First-principles data

TiTa2C2 (#15)
functional: the Boltzmann equation for a metal (r2SCAN, scaled by Ziman's formula, with PBEsol's spin-orbit correction)
electrical resistivity due to phonon scattering at 77 K in the Ziman approximation, using r2SCAN with any correction for spin-orbit interaction: 6.86 uOhm cm

MnAl3 (#139)
functional: r2SCAN, with independent particles
thin-film extinction coefficient (k) at λ = 365 nm: 3.38
refractive index n of the film at 365 nm: 2.70

Mg2ZnS3 (Cc), temperature: 300, mass of: S, mass: 79.0
functional: Boltzmann equation in r2SCAN, with S's mass set to 79
4-phonon to total scattering rate ratio τ_4ph⁻¹/τ_tot⁻¹ for heat-carrying modes with one element's mass rescaled (phonon BTE, r2SCAN, 300 K): 12.0 %
phonon mean free path at 50% cumulative lattice thermal conductivity at 300 K (BTE, r2SCAN, one element's mass changed): 116.6 nm
κ_L along a at 300 K (BTE, r2SCAN, one element's mass modified): 17.66 W m⁻¹ K⁻¹
b-axis lattice thermal conductivity at 300 K (BTE, r2SCAN) with the atomic mass of one element changed: 15.96 W m⁻¹ K⁻¹
r²SCAN Boltzmann transport lattice thermal conductivity κ_lat along c at 300 K with an artificial mass for one element: 17.53 W m⁻¹ K⁻¹

half-Heusler NbCoGe
functional: r2SCAN, for one domain at 0 K
absolute c-axis piezoelectric strain coefficient d_33: 0.0 pC/N

LaVGe3 (P63/mmc)
functional: r2SCAN+rVV10
calculated energy gap: 0.00 eV

Ho2SCl2 (R-3m)
functional: vdW-DF3-opt2
average volume per atom: 23.0 Å³/atom

(010) PrTc4Si2 surface (#65)
functional: DFT-r2SCAN
electron work function: 2.07 eV

LiAgHgI4 (#82)
functional: r2SCAN+rVV10
remark: without LO-TO splitting
highest Γ-point phonon frequency: 309 cm⁻¹

Y2Cu2O5 (Pnma)
functional: r2SCAN+U
remark: without scattering by spins
r2SCAN+U phonon thermal conductivity in the a direction at 300 K from Boltzmann transport theory: 6.42 W m⁻¹ K⁻¹
lattice contribution to the thermal conductivity along b at 300 K (Peierls–Boltzmann equation, r2SCAN with a Hubbard U correction): 6.54 W m⁻¹ K⁻¹
c-axis lattice thermal conductivity at 300 K from the Boltzmann transport equation with r2SCAN+U: 6.59 W m⁻¹ K⁻¹
phonon thermal conductivity κ_ph in the direction where it is highest, from the Boltzmann equation with r2SCAN+U at 300 K: 6.59 W m⁻¹ K⁻¹
average lattice thermal conductivity of the isotopically pure crystal at 300 K (BTE, r2SCAN+U): 6.55 W m⁻¹ K⁻¹

Cr5S8 (#12)
functional: DFT-r2SCAN
E_form: -0.97 eV atom⁻¹

HfTi2 (#191)
functional: DFT-r2SCAN
E_form: -0.02 eV atom⁻¹

(112) NiIrSi surface (#62), treated as non-magnetic
functional: DFT-r2SCAN
specific surface energy: 2.07 J/m²

Li2Sr2Ge3 (#63), wavelength: 633, thickness: 10
functional: PBEsol, from the optical spectrum
ω_p,intra: 2.65 eV

Ti4InC2 (#63)
functional: DFT-r2SCAN
remark: the magnetic order is undecided
maximum atomic magnetic moment μ_max: 0.22 μB
saturation magnetic polarisation J_s: 0.00 T
unsigned degree of spin polarisation at E_F: 0.00 %
energetic preference for ferromagnetism over the lowest-lying alternative ordering: -2 meV per magnetic atom

trigonal Mg3As2
functional: HISS
calculated E_g (HISS): 1.81 eV
calculated E_g^dir − E_g (HISS): 0.33 eV
measured: Mg3As2 (cubic, Ia-3): band gap = 2.6 eV

La(CN2)Cl (#11)
functional: DFT-r2SCAN
average volume per atom: 16.1 Å³/atom
measured: volume = 15.92 Å³/atom (diffraction)